First-principles data

Compound & Space group & System & Method & Remark & Result & experiment \\
\hline
TiPt4Au4 & Cm & - & SevenNet-0 (machine-learned potential) & - & E_f -0.29 eV/atom & - \\
HfZrS3Te & P2/m & Vac_Hf^{×} defect (12-fold site), 24-atom supercell, referenced to the pure elements & HSE06+D3(BJ) & doubtful: it includes the strain energy of another functional's geometry & formation energy 6.46 eV & - \\
calcium titanate-type magnesium aluminum oxide & - & S_O defect (next to 4 Al), 4.17% S-doped & DFT (PBEsol) & - & computed widest DOS gap near the Fermi level E_F 4.324 eV; computed HOMO-LUMO energy gap ΔE_HL 4.324 eV & - \\
NbMo2Se6 & - & Nb_Mo^{×} defect (site 2 of 2) in a sheet, 27-atom supercell & BEEF-vdW & doubtful: the moment doesn't fit the electron count, so bands are partly filled on this k-mesh & M_tot per cell 1.874 μB; largest atomic spin magnetic moment 0.269 μB & - \\
PdSn4 & P4/nbm & - & r2SCAN meta-GGA & - & E_f -0.13 eV/atom & PdSn4 (Ccce): formation enthalpy -135 kJ/mol \\
Na2ZnSnSSe3 & Cm & - & r2SCAN meta-GGA & doubtful & directionally averaged hole effective mass (harmonic mean) 0.925 m0 & - \\
Mg3La3PdIn2(10-10) slab & P-62m & 13.2 Å slab & HSE06 hybrid DFT & doubtful: it includes the strain energy of another functional's geometry & surface energy 1.04 J m⁻² & - \\
Hf2NbCN2 & I4mm & Ti_Hf defect (next to 4 C and 2 N), 1/10 substitution & DFT (PBEsol) & - & substitution energy E_sub 0.00 eV & - \\
Sc3S4 & Cmmm & - & LAK & - & density of states within about 0.4 eV of the Fermi energy 0.281 states/eV per atom & - \\
ordered LaGa0.8Al0.2 & P4/mmm & - & optB88-vdW & - & density of states within about 0.2 eV of the Fermi energy 0.561 states/eV per atom & - \\
Y2SnC(11-20) slab & P6_3/mmc & 3.6 Å slab & HSE06 hybrid DFT & - & ionization potential 2.84 eV & - \\
UPd2Si2 & Fmmm & - & DFT (PBEsol) & - & density of states within about 0.4 eV of the Fermi energy 1.487 states/eV per atom; largest atomic spin magnetic moment 1.853 μB & UPd2Si2 (I4/mmm): ordered moment 2.3 μB (for U) \\